orthorhombic K$_2$LiAs (potassium lithium arsenide) in Cmcm by r²SCAN+rVV10 with independent particles and r²SCAN+rVV10's gap => IPA optical dielectric constant 6.15, difference in optical absorption threshold between polarizations 0.07 eV
orthorhombic CsAuSe (cesium gold selenide) in Cmcm by an independent-particle absorption spectrum (r²SCAN, shifted to HSE06's gap) => IPA optical dielectric constant 4.59, reciprocal dispersive power 11.7, difference in optical absorption threshold between polarizations 0.35 eV, theoretical absorption onset offset E$_{onset}$ − E$_g$ 0.37 eV
Li4MoO5 in P-1 by r2SCAN => volume 9 Å^3/atom [experiment: volume = 8.91 Å³/atom (diffraction)]
tetragonal InS (indium sulfide) in I4/mcm by HSE06 => theoretical E$_g$^dir 0.74 eV, mass per unit volume 4.70 g/cm³, decomposition energy ΔE$_d$ (compound minus competing phases) 131 meV/atom [experiment: InS (Pnnm): density = 5.18 g/cm³; InS (orthorhombic, Pnnm): smallest direct gap = 2.58 eV (single crystal, 10 K, optical absorption)]
hexagonal NaSnP (sodium tin phosphide) in P6$_3$mc by r²SCAN+rVV10 => min. optical phonon freq. -11 1/cm, highest Γ-point phonon frequency including LO–TO splitting 328 1/cm
olivine-type Na$_2$BeF$_4$ by r2SCAN => mass per unit volume 2.53 g/cm³, decomposition energy ΔE$_d$ (compound minus competing phases) -30 meV/atom, cohesive energy 4.60 eV per atom [experiment: density = 2.475 g/cm³ (orthorhombic S1_2)]
trigonal Te$_3$S in P3$_1$21, temperature: 300, doping: 19 by a constant relaxation time in r²SCAN with spin-orbit coupling => Seebeck coefficient at 300 K and an electron concentration of 10¹⁹ cm⁻³ in the constant relaxation time approximation -315 μV K⁻¹, S (p = 10¹⁹ cm⁻³, T = 300 K, constant τ) 422 μV K⁻¹
hexagonal KCd(CO$_3$)F in P-6m2 by r²SCAN, of the electrons alone, at long wavelengths => refraction index 1.621, birefringence 0.145
tetragonal Ba$_2$Sr$_2$As$_2$O in I4/mmm by r2SCAN (remark: without LO-TO splitting) => maximum zone-center phonon frequency (no LO-TO splitting) 318 1/cm
rhombohedral CaYN$_2$H in R3m by r²SCAN+rVV10 => net spin moment 0.0 μB per atom
tetragonal Na$_2$BaSnS$_4$ (sodium barium tin sulfide) in I-42d, temperature: 300 by r2SCAN => largest principal value of the r2SCAN BTE lattice thermal conductivity tensor at 300 K 1.07 W/(m K), smallest principal value of the lattice thermal conductivity tensor at 300 K from the Boltzmann transport equation with r²SCAN 0.82 W/(m K), ratio of maximum to minimum directional lattice thermal conductivity at 300 K from the Boltzmann transport equation with the r2SCAN functional 1.32, isotropic average of the lattice thermal conductivity tensor at 300 K without isotopic disorder (phonon Boltzmann equation, r2SCAN meta-GGA) 0.91 W/(m K), mode-averaged phonon linewidth normalized by frequency at 300 K with the r2SCAN meta-GGA 5.1 %, proportion of the phonon thermal conductivity due to interband tunnelling at 300 K in r2SCAN 24 %
BiSeI in Pnma by r²SCAN+rVV10 => static dielectric constant 35
tetragonal Ba-Ag-Sn compound BaAgSn$_3$ in I4mm by PBEsol => net spin moment 0.0 μB per atom
rhombohedral Hg$_2$AuSbF$_6$ in R3 by r²SCAN+rVV10 => volume 15 Å^3/atom
trigonal Li$_2$CdSe$_2$ (lithium cadmium selenide) in P3m1 by r2SCAN => net spin moment 0.0 μB per atom
monoclinic CrP$_2$ (chromium phosphide) in C2/m by r²SCAN+rVV10 => current spin polarization (I$_{maj}$ − I$_{min}$)/(I$_{maj}$ + I$_{min}$) 0.0 %, v$_F$ (rms) 3.43 10⁵ m/s, minimum plasma frequency over all directions 1.50 eV, resistivity–mean free path product 37.0 10⁻¹⁶ Ω m², ρλ along the best axis 20.5 10⁻¹⁶ Ω m², worst-axis ρλ product 63.6 10⁻¹⁶ Ω m²